{"compound": "InCdVBr6", "space_group": "P312", "method": "HSE", "net magnetic moment [μB per atom]": 0.23}
{"compound": "Fr2Ag2TiTe4", "space_group": "C222", "method": "GGA-PBEsol", "bulk modulus [GPa]": 22}
{"compound": "Ag2HgBr2I2", "space_group": "P1", "system": "-0.75% biaxial strain in the (010) plane", "method": "r²SCAN", "volume [Å³ per atom]": 35.0}
{"compound": "Au5SiP", "space_group": "P4/mmm", "method": "r2SCAN+rVV10", "density of states within about 0.2 eV of the Fermi level [states/eV per atom]": 0.296}
{"compound": "Ta6Te3S", "space_group": "Amm2", "system": "-3% uniaxial strain along [010], other dimensions held", "method": "r2SCAN+D3(BJ)", "lowest optical phonon at the zone centre (negative if imaginary) [cm⁻¹]": 31.11}
{"compound": "BaSiF6", "space_group": "R-3m", "method": "DSH", "calculated band gap [eV]": 13.86}
{"compound": "Mg2STe", "space_group": "P3m1", "method": "r²SCAN", "remark": "without LO-TO splitting", "highest zone-center phonon frequency [cm⁻¹]": 349}
{"compound": "Ag2CdSnS3Se", "space_group": "Cm", "method": "WC", "remark": "doubtful: it includes the strain energy of another functional's geometry", "formation energy [eV per atom]": -0.31}
{"compound": "Ti2ZnN MAX phase", "system": "+2% biaxial strain in the (0001) plane, other dimensions held", "method": "AM05", "density of states within about 0.2 eV of the Fermi level [states/eV per atom]": 0.494, "energy relative to the unstrained cell [meV/atom]": 11.21, "mean in-plane stress, positive in tension [GPa]": 7.186}
{"compound": "AgLi2PS4", "space_group": "I-42m", "system": "+2.25% shear strain between [100] and [001]", "method": "HSE", "calculated smallest direct gap [eV]": 3.795, "energy relative to the unstrained cell [meV/atom]": 0.620, "shear stress [GPa]": 0.442}
{"compound": "Sc4In2GaN7", "space_group": "R3m", "method": "GGA-PBEsol", "hole mass (harmonic mean over directions) [m_e]": 0.452, "shear modulus (Hill average) [GPa]": 120.3, "Young's modulus (Hill average) [GPa]": 301.6, "elastic constant C11 [GPa]": 391.2, "elastic constant C12 [GPa]": 126.2}
{"compound": "Sn4ZrS4Se6", "space_group": "P3m1", "method": "r2SCAN+D3(BJ)", "mean electron effective mass [electron masses]": 0.49}
{"compound": "Zr2V3Cr", "space_group": "R-3m", "method": "HSE", "remark": "without LO-TO splitting", "highest zone-center phonon frequency [cm⁻¹]": 261}
{"compound": "MgZrRu4", "space_group": "F-43m", "system": "+1% biaxial strain in the (001) plane", "method": "HSE", "density of states within about 0.2 eV of the Fermi level [states/eV per atom]": 0.626, "energy relative to the unstrained cell [meV/atom]": 1.104, "mean in-plane stress, positive in tension [GPa]": 1.274}
{"compound": "Ag5Sn", "space_group": "C2", "system": "-3% biaxial strain in the (100) plane", "method": "GGA-PBEsol", "density of states within about 0.2 eV of the Fermi level [states/eV per atom]": 0.262, "mean in-plane stress, positive in tension [GPa]": -4.303}
{"compound": "Ti5Si", "space_group": "R32", "method": "r²SCAN", "remark": "without LO-TO splitting", "highest zone-center phonon frequency [cm⁻¹]": 392}
{"compound": "LaTiNi2Zn", "space_group": "I-4m2", "method": "HSE", "remark": "without LO-TO splitting", "highest zone-center phonon frequency [cm⁻¹]": 224}
{"compound": "KBiSSe", "space_group": "R3m", "method": "DFT-LDA", "calculated band gap [eV]": 1.18}
{"compound": "HfIr2B2", "space_group": "I4/mmm", "method": "DFT-LDA", "calculated band gap [eV]": 0.00}
{"compound": "Rb2LiRhBr6", "space_group": "P-3m1", "system": "+3% uniaxial strain along [11-20], other dimensions held", "method": "GGA-PBEsol", "energy relative to the unstrained cell [meV/atom]": 1.949, "uniaxial stress, positive in tension [GPa]": 0.663}
{"compound": "VGaO2", "space_group": "R-3m", "method": "GGA-PBEsol", "elastic constant C13 [GPa]": 19.93, "elastic constant C33 [GPa]": 271.2, "elastic constant C44 [GPa]": 54.06, "Poisson's ratio (Hill average)": 0.271, "longitudinal speed of sound in a polycrystal [km/s]": 5.408, "transverse speed of sound in a polycrystal [km/s]": 3.031}
{"compound": "Zn5S4Te", "space_group": "P3m1", "system": "-1% uniaxial strain along [1-100]", "method": "GGA-PBEsol", "lowest optical phonon at the zone centre (negative if imaginary) [cm⁻¹]": 22.31}
{"compound": "Sc6Sn2SiTe3", "space_group": "C2/m", "method": "GGA-PBEsol", "remark": "doubtful: it relaxed to a cell whose proportions differ from the given one's by over 8%", "density of states within about 0.4 eV of the Fermi level [states/eV per atom]": 0.345, "shear modulus (Hill average) [GPa]": 33.26, "Young's modulus (Hill average) [GPa]": 85.73, "highest zone-centre vibration of the computed cell [cm⁻¹]": 304.5, "energy of mixing from Sc2SiTe and Sc2SnTe in the R-3m structure [meV/atom]": 6.606, "Poisson's ratio (Hill average)": 0.289}
{"compound": "SrGaAlS4", "space_group": "P4/nbm", "method": "GGA-PBEsol", "lowest optical phonon at the zone centre (negative if imaginary) [cm⁻¹]": 58.13, "mean electronic relative permittivity": 5.211, "long-wavelength refractive index (mean over directions)": 2.283, "birefringence (extraordinary less ordinary index)": 0.203}
{"compound": "w-BN", "space_group": "P63mc", "system": "+1.12% shear strain between [1-100] and [11-20]", "method": "r²SCAN", "remark": "without LO-TO splitting", "highest zone-center phonon frequency [cm⁻¹]": 1146, "experimental value": "unstrained BN (hexagonal, AA' stacking, P63/mmc): highest zone-centre phonon 1367 cm⁻¹ (infrared spectroscopy)"}
{"compound": "Li3Cu", "space_group": "Fm-3m", "method": "HSE", "calculated band gap [eV]": 0.00}
{"compound": "TaPtSe3Te", "space_group": "Cm", "system": "-1.2% biaxial strain in the (100) plane", "method": "r2SCAN+D3(BJ)", "remark": "doubtful: the average over energy may be far from the value at the Fermi level itself, and can even change the other way", "density of states within about 0.2 eV of the Fermi level [states/eV per atom]": 0.553}
{"compound": "Sc3CPb", "space_group": "Pm-3m", "method": "DFT-LDA", "density of states within about 0.2 eV of the Fermi level [states/eV per atom]": 0.485}
{"compound": "V3CrB2", "space_group": "Fmm2", "method": "GGA-PBEsol", "density of states within about 0.4 eV of the Fermi level [states/eV per atom]": 0.651, "highest zone-centre vibration of the computed cell [cm⁻¹]": 658.8}
{"compound": "PbTe3", "space_group": "P4/mmm", "method": "GGA-PBEsol", "elastic constant C44 [GPa]": 2.55, "Poisson's ratio (Hill average)": 0.365}
{"compound": "CoB", "space_group": "Pnma", "method": "r²SCAN", "lowest optical phonon at the zone centre (negative if imaginary) [cm⁻¹]": 201.5}
{"compound": "Hf2ZrGa3Al6", "space_group": "Fmmm", "method": "HISS+SOC", "density of states within about 0.4 eV of the Fermi level [states/eV per atom]": 0.231}